Simulation summary

Q: What does DFT (PBE) give for Al3In2ScN6 (Cm)?
A: The mass per unit volume is 4.694 g/cm3, the nearest-neighbor distance averaged over all atoms is 1.980 angstrom, the unit-cell edge length a is 12.17 angstrom, the lattice constant b is 3.324 angstrom, the unit-cell parameter c is 7.937 angstrom and the cell angle beta (conventional cell) is 104.5 °.

Task: estimate the PBE+D3(BJ) result for a 2D sheet of Bi5SbSeTe8 (Cm) (1-layer slab).
Answer: heat of formation -0.1 eV atom⁻¹

Q: What does DFT (PBEsol) give for a (111)-oriented surface of Pt (platinum) (Fm-3m) (20.5 Å thick)?
A: The electronic DOS in a window of about ±0.2 eV centered on the Fermi energy is 1.848 states/eV per atom.

Task: estimate the DFT (PBE) result for ordered Si0.5Ge0.5 (C2/c).
Answer: unit-cell edge length a 7.946 angstrom, lattice constant b 7.933 angstrom and unit-cell parameter c 6.860 angstrom

Q: What does PET-OMAD-S (machine-learned potential) give for ordered PbGe0.5Si0.5 (Pmm2)?
A: The volume is 30 A^3/atom.

Q: What does DFT (PBE) give for Ni3ZnO4 (Pm-3m) (remark: not the ground state)?
A: The electronic DOS in a window of about ±0.4 eV centered on the Fermi energy is 0.554 states/eV per atom, the spin polarisation in the vicinity of the Fermi level is -18.49 % and the max. atomic spin moment ms is 1.300 μB.

Task: estimate the SevenNet-l3i5 (machine-learned potential) result for ordered Sn0.375Si0.625 (P-43m).
Answer: compression modulus 53 GPa

Q: What does DFT (PBEsol) give for ordered In0.5Ga0.5Sb(11-20) (P3m1) (4.5 Å thick)?
A: The valence band maximum below the vacuum level is 5.1 eV.

Task: estimate the DFT (PBEsol) result for BaCaNb2O6 (P4/mmm).
Answer: electronic DOS in a window of about ±0.4 eV centered on the Fermi energy 0.244 states/eV per atom

Task: estimate the DFT (PBE) result for Cs2NaScF6 (Fm-3m) (remark: doubtful: it includes the strain energy of another functional's geometry).
Answer: heat of formation -3.5 eV atom⁻¹

Q: What does vdW-DF-cx give for CuAl(11-20) (P-6m2) (9.7 Å thick)?
A: The calculated bandgap is 0.0 eV.
Experimentally, bulk CuAl (C2/m) has a band gap of 0 eV (metallic, no gap).

Q: What does DFT (PBE) give for ordered GaP0.5As0.5(110) (C2/m) (7.6 Å thick)?
A: The γ_surf is 0.8 J m⁻².

Q: What does DFT (PBEsol) give for a neutral vacancy on the La sublattice (V_La) in In2LaN3 (P-3m1) (24-atom supercell) (remark: doubtful: the moment doesn't fit the electron count, so bands are partly filled on this k-mesh)?
A: The net spin magnetic moment per cell is 2.299 μB and the max. atomic spin moment ms is 0.257 μB.

Task: estimate the HSE06@PBE result for ordered ZnS0.5Se0.5(11-20) (P3m1) (7.8 Å thick).
Answer: EA 3.2 eV

Q: What does rev-vdW-DF2 give for Mo3WSe3Te5 (P3m1)?
A: The unit-cell edge length a is 3.443 angstrom and the unit-cell parameter c is 27.41 angstrom.

Q: What does DFT (PBE) give for ordered Si0.5Ge2.5N4 (I-4)?
A: The isotropic shear modulus μ (Hill approximation) is 106.8 GPa, the polycrystalline Young's modulus (Hill) is 270.4 GPa, the largest normal-mode wavenumber at the simulation cell's Brillouin-zone center is 844.1 cm-1, the E_mix (ref. Si3N4 and Ge3N4, both I-43d) is 3.972 meV per atom, the Poisson's ratio (Hill) is 0.267 and the calculated Vickers hardness (empirical relation) is 16.12 GPa.

Task: estimate the DFT (PBEsol) result for a (010)-oriented surface of CuAl2 (copper dialuminide) (Cmmm) (17.4 Å thick).
Answer: nearest-neighbor distance averaged over all atoms 2.651 angstrom, film thickness t from the outermost nuclear positions 15.96 angstrom and smallest interatomic separation 2.561 angstrom

Q: What does DFT-LDA give for InGa5Te6 (Cm)?
A: The calculated largest eigenvalue gap in the neighborhood of the Fermi level is 0.619 eV and the calculated gap between the highest occupied and lowest unoccupied levels is 0.619 eV.

Task: estimate the DFT (PBE) result for a neutral vacancy on the N sublattice (V_N) (site 3 of 4) in ZrHf4CN4 (Cm) (30-atom supercell).
Answer: electronic DOS in a window of about ±0.4 eV centered on the Fermi energy 0.286 states/eV per atom

Task: estimate the MACE-MPA-0 (machine-learned potential) result for ilmenite-type zinc metagermanate.
Answer: volume 10 A^3/atom

Task: estimate the DFT-LDA result for NiTi5BSi2 (Amm2).
Answer: electronic DOS in a window of about ±0.4 eV centered on the Fermi energy 0.908 states/eV per atom

Task: estimate the DFT (PBE) result for PtCs2C2 (P-3m1).
Answer: volume 30 A^3/atom
In experiments on it, the volume is 28.71 Å³/atom (diffraction).

Task: estimate the DFT (PBEsol) result for NbZrC2(11-20) (R-3m) (4.8 Å thick).
Answer: vacuum work function 3.7 eV

Q: What does RPBE give for a (001)-oriented surface of baddeleyite (zirconium(IV) oxide) (5.2 Å thick)?
A: The calculated bandgap is 4.0 eV.
In the lab, bulk ZrO2 (P21/c) shows a band gap of 5.5 eV.

Task: estimate the r2SCAN meta-GGA result for the (100) surface of SrCaTi2O6 (I-42m) (5.4 Å film).
Answer: γ_surf 1.0 J m⁻²

Q: What does DFT-LDA give for ordered HgS0.5Se0.5(11-20) (P3m1) (6.4 Å thick)?
A: The valence band maximum below the vacuum level is 5.9 eV.

Task: estimate the DFT (PBEsol) result for a slab cut parallel to the (010) plane of MnNb (thickness ≈ 11 Å, indexed as {110} in the underlying cubic cell).
Answer: unit-cell edge length a 3.105 angstrom, lattice constant b 4.067 angstrom, nearest-neighbor distance averaged over all atoms 2.535 angstrom and thickness d from the bottommost to the topmost atom 9.137 angstrom

Q: What does DFT-LDA give for Hf2Te3Se (P3m1) (remark: doubtful: it includes the strain energy of another functional's geometry)?
A: The E_mix (ref. HfSe2 and HfTe2, both P-3m1) is 6.349 meV per atom.

Task: estimate the DFT-LDA result for a (100)-oriented surface of CeO2 (ceric oxide) (I4_1/amd) (8.5 Å thick).
Answer: nearest-neighbor distance averaged over all atoms 2.127 angstrom, film thickness t from the outermost nuclear positions 6.510 angstrom and smallest interatomic separation 2.028 angstrom

Q: What does DFT-LDA give for a neutral Sc interstitial (Sc_i) in InScSi2O7 (C2) (supercell size: 33 atoms, reference: pure elements) (remark: doubtful: it includes the strain energy of another functional's geometry)?
A: The energy of formation is 0.6 eV.

Q: What does DFT-LDA give for the (11-20) surface of Ti2CN (R-3m) (9.0 Å film)?
A: The calculated bandgap is 0.0 eV.

Q: What does PW91 give for MoW2Ge6 (C222)?
A: The volume is 16 A^3/atom.